| formula | space group | system | measured | theory | IP [eV] |
|---|---|---|---|---|---|
| Te8Se(100) surface | #5 | 3.7 Å film | - | DFT-PBEsol | 5.00 |
| Ca2PI(11-20) surface | #166 | 8.6 Å film | - | DFT-r2SCAN | 3.94 |
| zinc-blende CdSe | F-43m | (110) surface, 13.2 Å film | CdSe (wurtzite, P63mc): ionisation energy = 6.62 eV ((110) face, photothreshold) | HSE06@PBE | 6.25 |
| In2Sc2YN5(010) surface | #71 | 9.3 Å film | - | DFT-PBE | 3.63 |
| Ga6PAs5(010) surface | #8 | 18.2 Å film | - | DFT-PBE | 4.92 |
| α-GeSe | - | two-dimensional crystal, 4 layers | GeSe (orthorhombic (GeS-type, Pnma)): ionisation energy = 5.47 eV (photoemission) | rev-vdW-DF2 | 4.73 |
| In2AlSb2As | P3m1 | (11-20) surface, 8.9 Å film | - | DFT-PBEsol | 4.79 |
| Si2N2O | Cmc21 | (010) surface, 5.5 Å film | - | HSE06@PBE | 7.24 |
| BiTlSe2(11-20) surface | #166 | 6.5 Å film | - | HSE03 | 4.49 |
| AlInO3(010) surface | #9 | 12.1 Å film | - | DFT-HSE06 | 7.70 |
| Ta2O5 | Pmmn | (010) surface, 19.7 Å film | - | DFT-PBEsol | 5.66 |
| ordered Cd0.5Mg0.25Zn0.25Cl2 | - | two-dimensional crystal | - | DFT-PBE | 7.93 |
| ordered Hf0.5Ti0.5O2(100) surface | #12 | 10.0 Å film | - | DFT-r2SCAN | 6.26 |
| Si2CN4(100) surface | #41 | 5.5 Å film | - | DFT (LDA) | 6.67 |
| PtHfS4 | #10 | two-dimensional crystal, 1 layer | - | PBE0@PBE | 6.78 |
| ordered Sc0.5In0.5N(11-20) surface | #156 | 7.1 Å film | - | HSEsol | 5.33 |